How well do first-principles methods describe C5H4ClGeNOS (P21/c)?

Volume. Calculations give 13.23 Å³/atom with r²SCAN+rVV10. Measurements give 13.65 Å³/atom (100 K, diffraction).